DFT results

| crystal | symmetry | method | average volume per atom [Å³/atom] | lab value |
|---|---|---|---|---|
| monoclinic ordered Ta1.5Nb0.5O5 | Pm | DFT-PBEsol | 13.8 | - |
| orthorhombic ordered Sn0.5Si0.5C | Imm2 | DFT-PBE | 14.8 | - |
| rhombohedral PbPTe3 | R-3 | DFT (LDA) | 30.9 | - |
| hexagonal AuMg3 | P63/mmc | WC | 18.8 | volume 19.72 Å³/atom (diffraction) |
| Cd2Sn2AsP3 | C2 | PET-OMat-S (machine-learned potential) | 27.0 | - |
| orthorhombic Ti2TaNbSi2Ge2 | Pmm2 | DFT-PBE | 16.0 | - |
| MgLa6Pb | P1 | PW91 | 34.2 | - |
| rhombohedral GaAlO3 | R-3 | DFT-PBE | 9.4 | - |